## tetragonal HfTi3O8 (P-4m2, no. 115)
PBEsol0 results
theoretical band gap: 4.58 eV

## (110)-oriented tetragonal NaScPd2 surface (P4/mmm, no. 123), 6.8 Å slab
DFT-PBE results
theoretical band gap: 0.00 eV

## AlB3N4, two-dimensional crystal
DFT (LDA) results
theoretical band gap: 4.15 eV

## hexagonal YH3O3 (P63/m, no. 176)
HSE06@PBE results
theoretical band gap: 5.90 eV

## Bi2STe2, two-dimensional crystal
HSE06@PBE results
theoretical band gap: 1.53 eV

## cubic VN (vanadium mononitride) (F-43m, no. 216), (110) slab, 4.6 Å slab
DFT-PBEsol results
theoretical band gap: 0.00 eV
measured: bulk VN (NaCl type, Fm-3m): band gap 0 eV (a metal, no gap)

## monoclinic InGa2P2As (Cm, no. 8)
HSE06@PBE results
theoretical band gap: 1.59 eV

## ZrSiO4 (zirconium orthosilicate), thin film exposing the (001) face, around 8 angstroms thick, outermost oxygen swapped out for selenium
HSE06@PBE results
theoretical band gap: 1.24 eV

## Sr2ZnWO6 (Fm-3m)
DFT-HSE06 results
theoretical band gap: 3.95 eV

## (11-20)-oriented rhombohedral HgZnSeTe surface (R3m, no. 160), 8.6 Å slab
HSEsol results
theoretical band gap: 1.68 eV

## chalcopyrite magnesium silicon nitride
PBE0@PBE results
theoretical band gap: 5.44 eV
measured: MgSiN2 (wurtzite-type superstructure, orthorhombic, Pna21): band gap 5.6 eV (powder, X-ray absorption and emission spectroscopy)

## monoclinic IrBr3 (iridium(III) bromide) (C2/m, no. 12)
r²SCAN+rVV10 results
theoretical band gap: 1.72 eV

## (10-10)-oriented trigonal Ga5AlN6 surface (P31m, no. 157), 14.4 Å slab
PBE0@PBE results
theoretical band gap: 3.90 eV

## orthorhombic CdSb (cadmium antimonide) (Pbca, no. 61), (010) slab, 12.4 Å slab
DFT-r2SCAN results
theoretical band gap: 0.74 eV
measured: bulk CdSb (Pbca): band gap 0.46 eV (298 K)

## K2NiF6 (Fm-3m)
HSEsol results
theoretical band gap: 4.28 eV

## hexagonal ZnTe (zinc telluride) (P6422, no. 181)
DFT-PBE results
theoretical band gap: 0.53 eV
measured: ZnTe (zincblende, F-43m): band gap 2.28 eV (300 K)

## InSe (R3m)
rev-vdW-DF2 results
theoretical band gap: 0.23 eV
measured: band gap 1.25 eV (γ, single crystal, 298 K, PL peak energy, exfoliated multilayer flake about 20 nm thick, photoluminescence)

## rhombohedral PbCdTe2 (R3m, no. 160), two-dimensional crystal, 2 monolayers
PBEsol+D3 results
theoretical band gap: 0.80 eV

## monoclinic Bi4SSe5 (C2/m, no. 12)
HSE06@PBE results
theoretical band gap: 0.52 eV

## (010)-oriented FeB-type lanthanum monosilicide surface, 7.9 Å slab
DFT-r2SCAN results
theoretical band gap: 0.00 eV
measured: bulk LaSi (Pnma): band gap 0 eV (metallic, no gap)

## monoclinic ScInAl2N4 (Pm, no. 6)
DFT-r2SCAN results
theoretical band gap: 2.68 eV

## (001)-oriented cubic ReSTe surface (F-43m, no. 216), 5.1 Å slab
HSE03 results
theoretical band gap: 0.00 eV

## rhombohedral CuInO2 (copper indium oxide) (R3m, no. 160), (11-20) slab, 5.2 Å slab
vdW-DF-cx results
theoretical band gap: 0.00 eV

## hexagonal ScAu3 (P63/mmc, no. 194)
DFT (LDA) results
theoretical band gap: 0.00 eV

## HfTi2Si3O12 (P1)
r²SCAN0 results
theoretical band gap: 7.03 eV

## trigonal Al6SbP2As3 (P31m, no. 157)
DFT-PBE results
theoretical band gap: 1.70 eV

## orthorhombic KNaTaNbO6 (Pmmm, no. 47)
DFT-PBE results
theoretical band gap: 1.86 eV

## monoclinic YSc2N3 (C2/m, no. 12)
RPBE results
remark: doubtful: the gap is so narrow that the bands may be crossed or inverted
theoretical band gap: 0.08 eV

## CeTe, (110) film, about 8 Å thick, with Y for the outermost Ce
DFT (LDA) results
theoretical band gap: 0.00 eV

## zinc-blende ZnS
DFT-PBE results
theoretical band gap: 2.22 eV
measured: band gap 3.8 eV (sphalerite, p-type)

## (11-20)-oriented trigonal Ge7C surface (P3m1, no. 156), 3.8 Å slab
DFT-r2SCAN results
theoretical band gap: 0.52 eV

## tetragonal Hf3ZrO8 (I-42m, no. 121)
DFT (LDA) results
theoretical band gap: 4.35 eV